{"formula": "ordered Ba0.5Sr0.5RuO3", "sg": "Amm2", "case": "+1% uniaxial deformation along [100]", "xc": "PBE", "cell volume per atom [Å³ per atom]": 13}
{"formula": "body-centered cubic titanium", "xc": "r2SCAN", "cell volume per atom [Å³ per atom]": 17, "experiment": "volume = 17.68 Å³/atom (298 K, diffraction)"}
{"formula": "TaOTe", "sg": "Pmn2_1", "xc": "PBEsol", "volumetric mass density [g/cc]": 10.18, "mean distance to the closest neighbouring atom [angstrom]": 2.292, "unit cell dimension a [angstrom]": 3.546, "unit cell dimension b [angstrom]": 5.339, "cell parameter along the c axis [angstrom]": 5.592, "mean distance d_avg of the 3 nearest atoms from the Te site [angstrom]": 2.857}
{"formula": "elemental iron", "sg": "Fd-3m", "xc": "PBE+rVV10L", "electronic density of states near the Fermi level (within about 0.2 eV) [states/eV per atom]": 0.994, "spin polarization near the Fermi level [%]": -38.08, "maximum local spin moment [μB]": 2.897, "experiment": "Fe (fcc, Fm-3m): ordered moment = 0.7 μB (for Fe, metastable fcc phase)"}
{"formula": "Na3W4O12", "sg": "Im-3m", "xc": "LDA", "electronic density of states near the Fermi level (within about 0.4 eV) [states/eV per atom]": 0.168}
{"formula": "SnH2", "sg": "Fm-3m", "xc": "PBE", "cell volume per atom [Å³ per atom]": 13}
{"formula": "beta-manganese(IV) oxide", "case": "+2% uniaxial deformation along [001]", "xc": "revPBE", "magnetic moment per atom [μB/atom]": 0.0}
{"formula": "Cs2CuGaCl6", "sg": "P-3m1", "xc": "PBEsol", "volumetric mass density [g/cc]": 3.833, "mean distance to the closest neighbouring atom [angstrom]": 2.633, "unit cell dimension a [angstrom]": 7.121, "cell parameter along the c axis [angstrom]": 6.035, "mean distance d_avg of the 6 nearest atoms from the Ga site [angstrom]": 2.384}
{"formula": "wurtzite GaAs", "sg": "P63mc", "xc": "MACE-MPA-0 (machine-learned potential)", "cell volume per atom [Å³ per atom]": 24, "experiment": "GaAs (F-43m): volume = 22.59 Å³/atom (diffraction)"}
{"formula": "ordered BaZr0.5Ti0.5O3", "sg": "P4mm", "xc": "WC", "remark": "doubtful: it includes the strain energy of another functional's geometry", "ΔE (vs. P4/mmm phase) [meV per atom]": -8.18}
{"formula": "MgZn2S2Se", "sg": "P3m1", "case": "under an applied pressure of 2 GPa", "xc": "PBE", "unit cell dimension a [angstrom]": 3.934, "cell parameter along the c axis [angstrom]": 9.659, "volumetric mass density [g/cc]": 3.825, "mean distance to the closest neighbouring atom [angstrom]": 2.366, "minimum distance from Se to its nearest neighbors [angstrom]": 2.437, "longest Se–neighbour distance in the first coordination sphere [angstrom]": 2.567}
{"formula": "GaAlN2", "sg": "R3m", "xc": "PBE", "cell volume per atom [Å³ per atom]": 11}